According to HSE, InGeIrO6 (space group P-31c) has a calculated Eg^dir of 1.08 eV. According to G0W0@r²SCAN, plus r²SCAN's shift by spin-orbit coupling, pyrochlore silver antimonate (geometry optimized with r2SCAN) has a calculated Eg^dir of 2.61 eV. In experiments on it, the optical gap is 2.3 eV (at room temperature, by spectroscopic ellipsometry, on a polished pressed pellet). According to r²SCAN, Cu3AsO6 (space group C2/c) has a calculated Eg^dir of 0.29 eV. According to G0W0@HSE06, orthorhombic Ag8Se6Sn (geometry optimized with r2SCAN) (remark: it relaxed far from the starting structure) has a calculated Eg^dir of 1.14 eV. In the lab, it shows a band gap of 0.83 eV (optical absorption edge). According to GW (G0W0@r²SCAN), Cu2SSe2Zr (space group C2/m) has a calculated Eg^dir of 1.48 eV, a calculated Eg (with SOC) of 1.23 eV and a calculated SOC-corrected minimum direct gap of 1.48 eV. According to HSE, CeF4Na (space group I4_1/amd) has a calculated Eg^dir of 4.61 eV. According to PBE0, monoclinic CuO (space group C2/c) has a calculated Eg^dir of 3.58 eV. According to GW (G0W0@r²SCAN), double perovskite LiO6ReSr2 (space group I4/m) has a calculated Eg^dir of 3.66 eV, a calculated Eg (with SOC) of 3.63 eV and a calculated SOC-corrected minimum direct gap of 3.65 eV. At the HSE level, CoCrCs2S4 (space group Fddd) shows a calculated Eg^dir of 1.17 eV. At the GW (G0W0@r²SCAN) level, orthorhombic lanthanum yttrium oxide (space group Pnma) shows a calculated Eg^dir of 6.93 eV, a calculated Eg (with SOC) of 6.92 eV and a calculated SOC-corrected minimum direct gap of 6.93 eV. At the HSE level, HfLi3Se6V2 (space group C2/m) shows a calculated Eg^dir of 1.20 eV and a calculated Eg (with SOC) of 1.17 eV. According to HSE, Cl6Cs2LiNp (space group Fm-3m) has a calculated Eg^dir of 3.75 eV. According to GW (G0W0@r²SCAN), Cu4S4Ti (space group I-42m) has a calculated Eg^dir of 2.57 eV, a spectral weight of the quasiparticle peak at the VBM of 0.70, a Z_CBM of 0.71, a calculated Eg (with SOC) of 2.29 eV and a calculated SOC-corrected minimum direct gap of 2.53 eV. At the GW (G0W0@r²SCAN) level, stannite-type copper magnesium tin sulfide shows a calculated Eg^dir of 1.45 eV, a calculated Eg (with SOC) of 1.43 eV and a calculated SOC-corrected minimum direct gap of 1.43 eV. In the lab, Cu2MgSnS4 (I-42m) shows a band gap of 1.6 eV. According to G0W0@r²SCAN, plus r²SCAN's shift by spin-orbit coupling, chalcopyrite copper aluminum telluride (cell and ions relaxed in r2SCAN+rVV10) has a calculated Eg^dir of 2.24 eV. Experiment gives it a band gap of 2.06 eV. At the GW (G0W0@r²SCAN) level, AsCuSSi (space group R3m) shows a calculated Eg^dir of 1.37 eV, a calculated Eg (with SOC) of 1.11 eV and a calculated SOC-corrected minimum direct gap of 1.37 eV. At the HSE level, K6OCl3 (space group R-3c) shows a calculated Eg^dir of 1.04 eV. According to HSE, O8OsRbV2 (space group P-1) has a calculated Eg^dir of 2.04 eV. According to G0W0@r²SCAN, plus r²SCAN's shift by spin-orbit coupling, gurimite (barium orthovanadate) (geometry optimized with r2SCAN) has a calculated Eg^dir of 6.12 eV. Experimentally, it has an optical gap of 3.57 eV (powder, diffuse reflectance edge). According to G0W0@r²SCAN, FO5PbSeV (space group Pbca) (geometry optimized with r2SCAN) has a calculated Eg^dir of 4.69 eV. At the G0W0@r²SCAN level, tetragonal scheelite BiVO4 (space group I41/a) (on the r2SCAN structure) shows a calculated Eg^dir of 3.38 eV. At the GW (G0W0@HSE06) level, AsCuGeS (space group R3m) shows a calculated Eg^dir of 0.53 eV. At the HSE level, HoO3V (space group P2_1/c) (remark: 4f levels left out) shows a calculated Eg^dir of 2.79 eV. According to GW (G0W0@HSE06), NiS4Zr2 (space group Cm) has a calculated Eg^dir of 0.62 eV, a calculated Eg (with SOC) of 0.62 eV and a calculated SOC-corrected minimum direct gap of 0.62 eV.